Calculated properties

Task: estimate the r²SCAN, without spin-orbit coupling, at 300 K result for NdAlO3 in Imma.
Answer: electron density-of-states effective mass 0.56 m_0 and valence-band DOS effective mass 4.41 m_0

Task: estimate the DFT (r2SCAN) result for Ta49Ni11Si12 in P422.
Answer: modulus of rigidity 126 GPa and Young's modulus E 320 GPa

Q: What does derived from HSE06, and from the study of doping limits (r²SCAN, against HSE06's band edges) give for Cd2TaN3 in Cmc21?
A: The energy difference between the n-type and p-type doping limits is 1.69 eV.

Task: estimate the DFT (r2SCAN) result for C15 ThMg2.
Answer: volume 26 A^3/atom
Experimentally, it has a volume of 26.23 Å³/atom (diffraction).

Task: estimate the r²SCAN+rVV10, against HSE06's band edges result for the point defect Li_{Be} in SiS2-type BeCl2.
Answer: dopant acceptor level above the VBM 2.64 eV and ionisation energy of the defect's deepest level with respect to the closer band edge 2.64 eV

Q: What does r²SCAN+rVV10 give for W2Re3O2N8H5 in Cm?
A: The formation energy from the elements is -0.6 eV atom⁻¹.

Task: estimate the DFT (r2SCAN) result for Cd3BeO4 in Pnma.
Answer: volume 13 A^3/atom

Task: estimate the DFT (r2SCAN) result for BaGe4O9 in P321.
Answer: calculated energy band gap 4.0 eV

Task: estimate the DFT (r2SCAN) result for CuCo2PtTe6 in P-31m.
Answer: density ρ 8.55 g cm⁻³, energy relative to competing phases 61 meV/atom, crystal binding energy relative to isolated atoms 3.45 eV atom⁻¹ and D(E_F) 0.21 per eV per atom

Q: What does RPBE give for a (001)-oriented Ba2Zn surface in I4/mmm?
A: The DFT-RPBE adsorption energy E_ads of N is -0.10 eV.

Q: What does r²SCAN+rVV10 give for a (10-1)-oriented La2MgSiN4 surface in P21/m?
A: The ionization potential (semilocal DFT) is 2.91 eV and the electron affinity at the semilocal level is 1.47 eV.

Task: estimate the DFT (r2SCAN) result for Sr4HfIr2TaO12 in R-3.
Answer: volume 13 A^3/atom

Task: estimate the DFT (r2SCAN) result for Nd3SbSe3 in R3c (elements: metals).
Answer: ΔE for the lowest-energy site swap of two unlike atoms 6.04 eV

Task: estimate the r²SCANh result for PtGe15O32 in C2.
Answer: calculated energy band gap 3.4 eV

Task: estimate the DFT (r2SCAN) result for Fe3AlSb in I4/m.
Answer: density ρ 6.53 g cm⁻³, energy relative to competing phases 98 meV/atom, crystal binding energy relative to isolated atoms 4.08 eV atom⁻¹ and D(E_F) 0.37 per eV per atom

Task: estimate the hybrid DFT (HSE06) result for MgBe2S3 in R3m.
Answer: calculated minimum vertical gap between the valence and conduction bands 4.34 eV, density ρ 2.40 g cm⁻³ and energy relative to competing phases 136 meV/atom

Task: estimate the r²SCAN+rVV10 result for AgCu2VTe4 in P-42m.
Answer: bulk modulus B 31 GPa

Q: What does DFT (r2SCAN) give for the (10-12) surface of Y5Ge3C in P63/mcm?
A: The surface energy is 1.0 J/m2.

Task: estimate the hybrid DFT (HSE06) result for HfP2S7 in P6222.
Answer: calculated minimum vertical gap between the valence and conduction bands 2.72 eV, calculated SOC-corrected band gap 2.72 eV, density ρ 1.10 g cm⁻³ and energy relative to competing phases 12 meV/atom

Task: estimate the r²SCAN+rVV10 result for Pb3SnTe4 in P4/mmm.
Answer: elongation ratio of the Wulff shape 1.1, flatness of the Wulff construction 1, Wulff area ratio A_{hkl}/A_total for the dominant form 49 %, area-weighted mean surface energy from the Wulff construction 0.35 J/m2, formation energy E_f of 5 nm NPs -0.334 eV atom⁻¹ and sphericity (Wulff construction) 0.88

Q: What does r²SCAN+rVV10 give for InAsO4 in P2/c?
A: The formation energy from the elements is -1.6 eV atom⁻¹.
When InAsO4 (phase not stated) is measured, the formation enthalpy is -233.8 kcal/mol (298 K).

Q: What does DFT (r2SCAN) give for MgMo3B8 in C2/m (remark: the magnetic order is undecided)?
A: The net magnetization is 0.0 μB/atom.

Task: estimate the DFT (r2SCAN) result for Cd2ScTaO6 in P21/c.
Answer: modulus of rigidity 84 GPa and Young's modulus E 220 GPa

Task: estimate the r²SCAN+rVV10 result for Cs9Ag3As2I6 in R-3m.
Answer: density ρ 4.82 g cm⁻³, energy relative to competing phases 25 meV/atom and crystal binding energy relative to isolated atoms 2.79 eV atom⁻¹

Task: estimate the DFT (r2SCAN) result for Ti8Nb3SbO26 in P1.
Answer: density ρ 4.78 g cm⁻³, energy relative to competing phases 18 meV/atom and crystal binding energy relative to isolated atoms 6.52 eV atom⁻¹

Q: What does r²SCAN+rVV10 give for Cs2Sb2TeS3 in P-1?
A: The bulk modulus B is 17 GPa.

Task: estimate the r²SCAN+rVV10 result for GdLu2Al5O12 in I-42d.
Answer: volume 11 A^3/atom

Task: estimate the DFT (r2SCAN) result for the (3-11) surface of TlDy15O23(O2) in P1 (remark: may be polar).
Answer: surface energy 1.1 J/m2

Task: estimate the DFT (r2SCAN) result for Na2Ru2O7 in Ima2.
Answer: volume 12 A^3/atom

Task: estimate the DFT (r2SCAN) result for CsLaThTiO6 in P4/nmm.
Answer: calculated energy band gap 2.1 eV

Task: estimate the spin-polarised G0W0 from HSE06 result for TcB6O12 in P-1 (start: HSE06).
Answer: height of the lowest empty d state above the conduction band bottom from one-shot GW on top of HSE06 0.00 eV

Task: estimate the DFT (r2SCAN) result for La2Zn2O5 in Pnma.
Answer: elongation ratio of the Wulff shape 1.08, flatness of the Wulff construction 1.16, Wulff area ratio A_{hkl}/A_total for the dominant form 42 %, area-weighted mean surface energy from the Wulff construction 1.00 J/m2, formation energy E_f of 5 nm NPs -2.607 eV atom⁻¹ and sphericity (Wulff construction) 0.91